Within PET-MAD-S 1.6 (machine-learned potential), AuTaF6 (P4_2/mcm, #132) is found to have a volume of 14.8 Å³ per atom.
Ti4NiAg (P4/mmm, #123) (biaxially strained by +1% in the (110) plane) was studied in GGA-PBEsol, where its volume equals 15.5 Å³ per atom.
Within rev-vdW-DF2, HfSe3 (P21/m) (-1% uniaxial strain along [100]) is found to have a volume of 23.2 Å³ per atom.
HfTaTi2O8 (C2/m, #12) was studied in GGA-PBEsol, where its volume equals 11.3 Å³ per atom.
Within r²SCAN, Pb4Cu4TeSSe4 (P-1, #2) (biaxially strained by -1.2% in the (100) plane) is found to have a volume of 23.6 Å³ per atom.
Sc2TaNbO8 (Pnc2) (+1.2% biaxial strain in the (001) plane) was studied in r²SCAN, where its volume equals 11.7 Å³ per atom.
Nb2S5 (C2/m, #12) was studied in MACE-MPA-0 (machine-learned potential), where its volume equals 24.4 Å³ per atom.
Within GGA-PBEsol, Zr4GaB (P4/mcc, #124) is found to have a volume of 17.8 Å³ per atom.
In the lab, YSi2 (P6/mmm) shows a volume of 17.71 Å³/atom (diffraction). YSi2 (Cmcm, #63) was studied in GGA-PBEsol, where its volume equals 19.4 Å³ per atom.
LaYO3 (R-3) (+1.5% biaxial strain in the (11-20) plane) was studied in HSE, where its volume equals 16.2 Å³ per atom.
Within r²SCAN, MgCdS2 (Pmc2_1, #26) is found to have a volume of 24.0 Å³ per atom.
Cd3MgS2Te2 (Pmm2, #25) (biaxially strained by -0.8% in the (100) plane) was studied in r²SCAN, where its volume equals 29.1 Å³ per atom.
Within PET-OMat-S (machine-learned potential), CrTa4NbGe6 (P2/m, #10) is found to have a volume of 17.9 Å³ per atom.
MgPbSn2Te4 (Cmmm, #65) was studied in GAM, where its volume equals 34.7 Å³ per atom.
Mn6FeGaC2 (Fm-3m, #225) was studied in r²SCAN (remark: doubtful), where its volume equals 12.3 Å³ per atom.
In experiments on C18H10Cl2N2O4 (P21/c) at ambient pressure, the volume is 10.73 Å³/atom (300 K, diffraction). Within rVV10, C18H10Cl2N2O4 (P2_1/c, #14) (external pressure of 6 GPa) is found to have a volume of 8.5 Å³ per atom.